Ta2LiKO6 [Pmm2]
functional: SevenNet-0+D3(BJ) (machine-learned potential)
lowest optical phonon at the zone centre (negative if imaginary): 73.32 cm⁻¹

NiCo2FeB2 [Cm]
functional: BLYP
density of states within about 0.2 eV of the Fermi level: 1.017 states/eV per atom
spin polarisation near the Fermi level: -46.02 %
largest spin moment on one atom: 2.014 μB

AlBP2 [P-4m2]
functional: PBEsol
remark: without LO-TO splitting
top optical phonon: 666 cm⁻¹

CoMnIrSi [F-43m]
functional: vdW-DF-cx
volume: 12.3 Å³ per atom

layered NbLiO2, -0.5% biaxial strain in the (0001) plane
functional: HSE06@PBE
calculated band gap: 2.42 eV

SnO, isolated sheet
functional: r²SCAN
lattice constant a: 3.777 Å
mean distance to the nearest neighbour: 2.225 Å
height between the outermost atoms: 2.354 Å
shortest distance from Sn to its first shell of neighbours: 2.225 Å
longest distance from Sn to its first shell of neighbours: 2.225 Å

ZnCdMgO3 [Cm], +3% shear strain between [010] and [001]
functional: PBEsol
remark: without LO-TO splitting
top optical phonon: 532 cm⁻¹

Cr3Ir [Pm-3n], +0.8% uniaxial strain along [110]
functional: r²SCAN
volume: 12.2 Å³ per atom
experiment: unstrained Cr3Ir (Pm-3n): volume = 12.71 Å³/atom (diffraction)

MoRuN2 [Cmc21], +1% biaxial strain in the (001) plane
functional: PBE
lattice constant a: 5.746 Å
lattice constant b: 9.853 Å
lattice constant c: 5.740 Å
density: 9.199 g/cm³
mean distance to the nearest neighbour: 2.063 Å
shortest distance from Mo to its first shell of neighbours: 2.062 Å

CaSc2Ge2 [P4mm], on the lattice of CaSc2Si2
functional: HSE06
calculated band gap: 0.73 eV

GaYN2 [Cm]
functional: PBEsol
hole mass (harmonic mean over directions): 0.657 m_e

ordered CsCl0.5Br0.5 [P4/mmm], +3.6% biaxial strain in the (001) plane, other dimensions held
functional: PET-OMAD-S (machine-learned potential)
lowest optical phonon at the zone centre (negative if imaginary): 25.24 cm⁻¹

Dion–Jacobson layered perovskite Nb2LaCsO7
functional: PBEsol
calculated band gap: 1.58 eV

MoGeC2 [P3m1], +3% uniaxial strain along [0001]
functional: r²SCAN
calculated band gap: 0.00 eV

FePdAgIn [F-43m]
functional: CHGNet 0.3.0 (machine-learned potential)
volume: 16.8 Å³ per atom

delta-WN [P-6m2], at 16 GPa
functional: r²SCAN
remark: without LO-TO splitting
top optical phonon: 530 cm⁻¹